First-principles data

Calculations on W2TiSi2C5 (P3m1) with PET-OMat-S (machine-learned potential) (remark: without LO-TO splitting) yield an ω_max(Γ) of 759 cm-1. With GGA-PBEsol, we obtain for NaInGa4Se8 (P-42m) (remark: without LO-TO splitting) an ω_max(Γ) of 295 cm-1. Calculations on zirconium tungsten tantalum carbide (ZrW2TaC4) (C2/m) with MACE-MPA-0 (machine-learned potential) (remark: without LO-TO splitting) yield an ω_max(Γ) of 626 cm-1. Calculations on Sr4SO3 (P-43m) with MACE-MPA-0 (machine-learned potential) (remark: without LO-TO splitting) yield an ω_max(Γ) of 356 cm-1. Calculations on CaRh2 intermetallic (Fd-3m) with r²SCAN (remark: without LO-TO splitting) yield an ω_max(Γ) of 260 cm-1. With PET-OMAD-S (machine-learned potential), we obtain for Y2S2Te (I4/mmm) (remark: without LO-TO splitting) an ω_max(Γ) of 331 cm-1. Calculations on Cr8Ru (I4/mmm) with MACE-MPA-0 (machine-learned potential) (remark: without LO-TO splitting) yield an ω_max(Γ) of 293 cm-1. With GGA-PBEsol, we obtain for BaCdAsF (P4/nmm) (on the lattice of BaCdSbF) (remark: without LO-TO splitting) an ω_max(Γ) of 221 cm-1. Calculations on C6H8Cl2N2Ni (P2/c) with r²SCAN+rVV10 (remark: without LO-TO splitting) yield an ω_max(Γ) of 3361 cm-1. Calculations on C10H10Br6IN2P (C2/m) with rVV10 (remark: without LO-TO splitting) yield an ω_max(Γ) of 3127 cm-1. Calculations on LuNiGa5 intermetallic (P4/mmm) with GGA-PBEsol (remark: without LO-TO splitting) yield an ω_max(Γ) of 247 cm-1. Calculations on ZrNbInC (P-3m1) with GGA-PBEsol (remark: without LO-TO splitting) yield an ω_max(Γ) of 619 cm-1. With MACE-MPA-0 (machine-learned potential), we obtain for HfTa3C4 (C2/m) (remark: without LO-TO splitting) an ω_max(Γ) of 702 cm-1. With GGA-PBEsol, we obtain for CuAg2Sn4 intermetallic (C2/m) (remark: without LO-TO splitting) an ω_max(Γ) of 174 cm-1. Calculations on lithium silver lead selenide (LiAgPbSe2) (P2/c) with PET-OMat-S (machine-learned potential) (remark: without LO-TO splitting) yield an ω_max(Γ) of 255 cm-1. Calculations on Ca2Zn2GeSn (P-6m2) with SG4 (remark: without LO-TO splitting) yield an ω_max(Γ) of 228 cm-1. With PET-OMat-S (machine-learned potential), we obtain for Hf3CuCo2 (P-3m1) (remark: without LO-TO splitting) an ω_max(Γ) of 160 cm-1. With GGA-PBEsol, we obtain for Au6CdBi (Pmm2) (remark: without LO-TO splitting) an ω_max(Γ) of 145 cm-1. Calculations on zinc mercury sulfide (ZnHg2S3) (Cc) with Stillinger-Weber (force field) (remark: without LO-TO splitting) yield an ω_max(Γ) of 434 cm-1. With GGA-PBEsol, we obtain for Y3Tl (Pm-3m) (+1.5% biaxial strain in the (111) plane, other dimensions held) (remark: without LO-TO splitting) an ω_max(Γ) of 168 cm-1. Calculations on TaW7 intermetallic (Cmmm) with PET-MAD-S 1.6 (machine-learned potential) (remark: without LO-TO splitting) yield an ω_max(Γ) of 199 cm-1. With MACE-MPA-0 (machine-learned potential), we obtain for calcium scandium zirconium oxide (Ca3Sc2ZrO9) (P-3m1) (remark: without LO-TO splitting) an ω_max(Γ) of 752 cm-1. Calculations on lanthanum zinc germanide (LaZnGe) (P63/mmc) with WC (remark: without LO-TO splitting) yield an ω_max(Γ) of 255 cm-1. When CaNb2O6 (Pbcn) is measured, the highest zone-centre phonon is 904 cm⁻¹ (powder, FT-Raman at room temperature). With GGA-PBEsol, we obtain for calcium metaniobate (C2/m) (remark: without LO-TO splitting) an ω_max(Γ) of 850 cm-1. With rVV10, we obtain for C6H5N3OS (P21) (at 4 GPa) (remark: without LO-TO splitting) an ω_max(Γ) of 3141 cm-1. Calculations on half-Heusler TiNiPb with EAM (force field) (remark: without LO-TO splitting) yield an ω_max(Γ) of 173 cm-1. Calculations on niobium molybdenum oxide (NbMoO5) (Pmma) with PET-MAD-S 1.6 (machine-learned potential) (remark: without LO-TO splitting) yield an ω_max(Γ) of 767 cm-1. Calculations on Ge3Sn2Se2Te3 (C2/m) with GGA-PBEsol (remark: without LO-TO splitting) yield an ω_max(Γ) of 147 cm-1. With PET-OMAD-S (machine-learned potential), we obtain for silver thallium zirconium sulfide (Ag3TlZrS4) (P-43m) (remark: without LO-TO splitting) an ω_max(Γ) of 385 cm-1. With GGA-PBEsol, we obtain for Nb3Ru4Cu intermetallic (I4/mmm) (remark: without LO-TO splitting) an ω_max(Γ) of 267 cm-1. Calculations on Pt2Ni3CoAl6 intermetallic (Amm2) with PET-OMat-S (machine-learned potential) (remark: without LO-TO splitting) yield an ω_max(Γ) of 366 cm-1. Calculations on Co4Pt5Zn intermetallic (P4/mmm) with PET-OMat-S (machine-learned potential) (remark: without LO-TO splitting) yield an ω_max(Γ) of 237 cm-1.